First-principles data

HSE12s gives B1 C1 Mn4 (P4/mbm, #127) a volume per atom of 8.3 Å³ per atom.
r²SCAN gives Al5 Cu3 Ru1 (I-4m2, #119) a volume per atom of 15.4 Å³ per atom.
PBEsol predicts that ScGa (Pnma) has a volume per atom of 19.3 Å³ per atom. Measurements on ScGa (Cmcm) find a volume of 19.98 Å³/atom (diffraction).
r2SCAN+D3(BJ) predicts that silicon phosphide (P-3m1, #164) has a volume per atom of 20.4 Å³ per atom. In experiments on SiP (Cmc21), the volume is 20.64 Å³/atom (293 K, diffraction).
rev-vdW-DF2 predicts that Br1 I1 Lu2 O1 (C2/m, #12) has a volume per atom of 25.7 Å³ per atom.
EAM (force field) gives Co2 Cu1 Ni1 (P2$_{1}$/m, #11) a volume per atom of 11.2 Å³ per atom.
HSE06 predicts that Ce1 Mg4 Nd1 Si4 (I4/mmm, #139) has a volume per atom of 21.0 Å³ per atom.
PET-OMAD-S (machine-learned potential) gives Cd1 Pb1 Se2 (P6$_{3}$mc, #186) a volume per atom of 29.5 Å³ per atom.
CHGNet 0.3.0 (machine-learned potential) gives Au1 Ca2 Sb3 Zn2 (P6$_{3}$/mmc, #194) (at 0.5 GPa) (remark: doubtful: it relaxed to a cell whose proportions differ from the given one's by over 8%) a volume per atom of 25.4 Å³ per atom.
PBEsol predicts that Mg3Y2Co2 (C2/m) (+3% biaxial strain in the (010) plane) has a volume per atom of 20.5 Å³ per atom.
rVV10 predicts that C$_{16}$H$_{11}$BrO (P2$_{1}$/c, #14) (at 1 GPa) has a volume per atom of 9.6 Å³ per atom. When C16H11BrO (P21/c) at ambient pressure is measured, the volume is 10.64 Å³/atom (153 K, diffraction).
PET-OMat-S (machine-learned potential) predicts that C8 Nb3 Si5 (P3m1, #156) has a volume per atom of 12.0 Å³ per atom.
r2SCAN+rVV10 gives Hf4 Se8 Te2 Zr1 (P3m1, #156) a volume per atom of 26.4 Å³ per atom.
SCAN gives TaW2N3 (R32) a volume per atom of 10.2 Å³ per atom.
PET-OMat-S (machine-learned potential) predicts that Al3 Ga1 In1 Sb5 (R3m, #160) (-3% equibiaxial strain in (0001)) has a volume per atom of 30.0 Å³ per atom.
SCAN+rVV10 predicts that Na2 P1 Rb1 (Pmmn, #59) has a volume per atom of 29.4 Å³ per atom.
r²SCAN gives Ba2 Lu1 O6 W1 (P4/mmm, #123) a volume per atom of 14.7 Å³ per atom.
WC predicts that CaAuSb (P63mc) (+0.8% biaxial strain in the (10-10) plane) has a volume per atom of 24.0 Å³ per atom. In the lab, unstrained CaAuSb (P63/mmc) shows a volume of 23.85 Å³/atom (diffraction).
r²SCAN predicts that Ru2CuAl6 (C2/m) has a volume per atom of 13.8 Å³ per atom.
PET-OMat-S (machine-learned potential) gives Au1 Ni2 Sn4 (R-3m, #166) (at 4 GPa) a volume per atom of 19.5 Å³ per atom.
MACE-MPA-0 (machine-learned potential) predicts that BeZnSe2 (Pm) has a volume per atom of 20.5 Å³ per atom.
PBEsol gives Ba1 Li1 S3 Y1 (P2$_{1}$/m, #11) a volume per atom of 23.9 Å³ per atom.
HSE06 predicts that Co6 Hf4 Li1 Mg3 (Pm, #6) has a volume per atom of 15.5 Å³ per atom.
r²SCAN gives cubic LaCuO$_{3}$ a volume per atom of 11.3 Å³ per atom. Measurements on LaCuO3 (P4/mmm) find a volume of 11.59 Å³/atom (diffraction).
r²SCAN gives Cu2HgSiSe2Te2 (Fmm2) a volume per atom of 25.3 Å³ per atom.
PET-OMat-S (machine-learned potential) gives Al1 Au8 Zn2 (C2/m, #12) (-3% equibiaxial strain in (100)) a volume per atom of 17.1 Å³ per atom.
HSE06 gives Pd6 Ta1 Zn1 (P4/mmm, #123) (at 3 GPa) a volume per atom of 14.7 Å³ per atom.
CHGNet 0.3.0 (machine-learned potential) gives Pt3Si (C2/m) a volume per atom of 15.3 Å³ per atom.
PBEsol predicts that Ta2Co (I4/mcm) (-0.8% uniaxial strain along [001]) has a volume per atom of 15.0 Å³ per atom. When unstrained Ta2Co (I4/mcm) is measured, the volume is 15.49 Å³/atom (diffraction).
PET-OMat-S (machine-learned potential) predicts that Ag2 Au1 Sn4 (C2/m, #12) has a volume per atom of 25.0 Å³ per atom.
r2SCAN+D3(BJ) predicts that Sb2 Sc2 Se3 Te3 (R3m, #160) has a volume per atom of 27.9 Å³ per atom.
r²SCAN predicts that Cd1 Pb2 Sn1 Te4 (Cmme, #67) has a volume per atom of 32.5 Å³ per atom.